HISS gives CsCl-type FeAl (-1% axial strain in the [110] direction) a theoretical band gap of 0.00 eV. Experimentally, unstrained FeAl (Pm-3m) has a band gap of 0 eV (metallic, no gap).

r2SCAN meta-GGA gives TiNi6Pb [#123] (at the lattice parameters of TiNi6Ge) a mean distance to the nearest neighbour of 2.455 Å and a mean distance from the Pb site to its 12 nearest neighbours of 2.562 Å.

DFT-LDA predicts that Fe4PtNi [#191] (ε_biax = -1% in the (0001) plane) has a density of states within about 0.2 eV of the Fermi level of 1.315 states/eV per atom, a spin polarisation near the Fermi level of 32.08 % and a largest spin moment on one atom of 1.713 μB.

sX-LDA predicts that InSbS2 [C2/m] (on the lattice of InSbSe2) has a theoretical band gap of 0.57 eV.

DFT (PBEsol) gives CoPd3Ni4 [#139] (remark: without LO-TO splitting) a top optical phonon of 266 cm⁻¹.

DFT (PBEsol) predicts that Ni2Au [#164] has a bulk modulus of 196 GPa.

DFT (PBEsol) gives Ti3Si4 [#12] a volume of 16.1 Å³ per atom.

DFT (PBEsol) gives Ni2In-type SrH2 an energy of formation of -0.56 eV per atom. When SrH2 (Pnma) is measured, the formation enthalpy is -180 kJ/mol (at 298 K).

PET-MAD-S 1.6 (machine-learned potential) predicts that K2AcBiSe4 [#10] has a volume of 32.5 Å³ per atom.

HSE06 hybrid DFT gives BaSrAu2S2H2 [#99] (at the lattice parameters of BaSrAu2S2F2) a theoretical smallest direct gap of 1.463 eV.

r2SCAN meta-GGA predicts that ZrCoGa5 [P4/mmm] has an energy of formation of -0.43 eV per atom.

r2SCAN+rVV10 predicts that Ti2CoNiGe2 [Pmc21] has a volume of 13.5 Å³ per atom.